NbRu2Al (Fm-3m) by r²SCAN → lattice parameter a 6.156 Å [expt.: a = 6.15 Å (295 K, powder X-ray diffraction)]
hexagonal YGaO3 (P63cm), Ta replacing Ga (TaGa), 1 in 6 by HSE → lattice parameter a 6.187 Å, c lattice constant 11.46 Å, mean dopant-site bond length (CN = 5) 1.941 Å, per-atom volume change ΔV/V_0 3.028 %
RuIrCuAl (P4mm) by r²SCAN → lattice parameter a 2.875 Å, c lattice constant 6.334 Å, mass density 12.17 g/cm³, mean nearest-neighbour distance 2.528 Å, minimum distance between any two atoms 2.475 Å
tetragonal ordered PdIn0.75Al0.25 (P4/mmm), Cd replacing In (CdIn) (next to 1 Al, 5 In and 8 Pd), 1 in 12 by r²SCAN → lattice parameter a 3.139 Å, c lattice constant 13.48 Å, mean dopant-site bond length (CN = 14) 3.013 Å, per-atom volume change ΔV/V_0 -0.225 %
ZrIn15S16 (Cm) by GGA-PBEsol → lattice parameter a 7.898 Å, lattice constant b 15.76 Å, c lattice constant 11.35 Å
L12 ZrAl3 (Pm-3m), Hf replacing Zr (HfZr), 1 in 8 by r²SCAN → lattice parameter a 4.080 Å, mean dopant-site bond length (CN = 12) 2.876 Å, per-atom volume change ΔV/V_0 -0.230 %
monoclinic LuNbO4 (lutetium niobium oxide) (C2/m) by HSE → lattice parameter a 13.29 Å, lattice constant b 3.946 Å, c lattice constant 7.044 Å, mass density 6.222 g/cm³, mean nearest-neighbour distance 1.953 Å, β (conventional cell) 106.5 °
tetragonal TaB2 (tantalum boride) (I41/amd) by r²SCAN → lattice parameter a 3.191 Å, c lattice constant 10.73 Å, mass density 12.32 g/cm³, mean nearest-neighbour distance 1.988 Å, minimum distance between any two atoms 1.783 Å [expt.: TaB2 (P6/mmm): density 12.38 g/cm³]
tetragonal intermetallic Ir2CuZn5 (I4/mmm), Pd replacing Ir (PdIr), 1 in 8 by r²SCAN → lattice parameter a 5.354 Å, c lattice constant 7.445 Å, mean dopant-site bond length (CN = 12) 2.682 Å, per-atom volume change ΔV/V_0 0.344 %
trigonal intermetallic NiCu2Zn3 (P-3m1) by r²SCAN → lattice parameter a 4.102 Å, c lattice constant 9.999 Å, mass density 8.705 g/cm³, mean nearest-neighbour distance 2.485 Å, minimum distance between any two atoms 2.472 Å
CdSnGe2O7 (Imma) by HSE → lattice parameter a 6.653 Å, lattice constant b 7.021 Å, c lattice constant 9.896 Å
orthorhombic intermetallic Fe7Co (Fmmm) by GGA-PBEsol (remark: doubtful) → lattice parameter a 4.801 Å, lattice constant b 7.024 Å, c lattice constant 9.602 Å
MgY2S3 (I4/mmm) by r²SCAN → lattice parameter a 3.833 Å, c lattice constant 16.49 Å, mass density 4.089 g/cm³, mean nearest-neighbour distance 2.651 Å, minimum distance between any two atoms 2.582 Å
trigonal YbZn2As2 (ytterbium zinc arsenide) (P-3m1) by r²SCAN → lattice parameter a 4.155 Å, c lattice constant 6.815 Å, mass density 7.394 g/cm³, mean nearest-neighbour distance 2.602 Å, minimum distance between any two atoms 2.512 Å [expt.: a = 4.16 Å (powder, Guinier X-ray diffraction)]
ε-InSe, Cu replacing In (CuIn) (site 2 of 2), 1 in 16 by r²SCAN+rVV10 → lattice parameter a 4.036 Å, c lattice constant 16.32 Å, mean dopant-site bond length (CN = 4) 2.412 Å, per-atom volume change ΔV/V_0 -2.265 %
trigonal Hf5Si3 (hafnium silicide) (P-31m), Pd replacing Hf (PdHf) (15-fold site), 1 in 30 by r²SCAN → lattice parameter a 7.838 Å, c lattice constant 5.506 Å, mean dopant-site bond length (CN = 15) 3.170 Å, per-atom volume change ΔV/V_0 -0.469 %
orthorhombic CuGeO3, Ag replacing Ge (AgGe), 1 in 8 by r²SCAN+D3(BJ) (remark: not the ground state) → lattice parameter a 8.172 Å, lattice constant b 2.943 Å, c lattice constant 4.833 Å, mean dopant-site bond length (CN = 4) 2.111 Å, per-atom volume change ΔV/V_0 -0.985 %
tetragonal intermetallic U2Co2In (P4/mbm), Zr replacing U (ZrU), 1 in 12 by r²SCAN → lattice parameter a 7.333 Å, c lattice constant 3.282 Å, mean dopant-site bond length (CN = 6) 2.821 Å, per-atom volume change ΔV/V_0 -0.498 %
monoclinic Ti15Te10Br2 (Cm), close pair by r²SCAN → lattice parameter a 14.31 Å, lattice constant b 11.13 Å, c lattice constant 10.05 Å, minimum distance between the two bromine atoms 3.656 Å
rhombohedral ordered HgSe0.5Te0.5 (R3m), Cd replacing Hg (CdHg) (next to 4 Te), 1 in 16 by r²SCAN → lattice parameter a 4.514 Å, c lattice constant 44.15 Å, mean dopant-site bond length (CN = 4) 2.810 Å, per-atom volume change ΔV/V_0 -0.026 %
Y2ZrO5 (C2/c) by r²SCAN → lattice parameter a 11.77 Å, lattice constant b 5.517 Å, c lattice constant 7.663 Å
L12 VPt3, Mg replacing Pt (Mg_Pt), 4.17% Mg by GGA-PBEsol → lattice parameter a 3.873 Å, mean dopant-site bond length (CN = 12) 2.746 Å, per-atom volume change ΔV/V_0 0.297 %
tetragonal CsO2 (I4/mmm), Rb replacing Cs (RbCs), 1 in 8 by r²SCAN → lattice parameter a 4.340 Å, c lattice constant 7.207 Å, mean dopant-site bond length (CN = 10) 3.016 Å, per-atom volume change ΔV/V_0 -2.013 %
Ba5SrZn6Ga2 (P1), close pair by r²SCAN → lattice parameter a 6.170 Å, lattice constant b 9.499 Å, c lattice constant 15.11 Å, minimum distance between the two strontium atoms 3.963 Å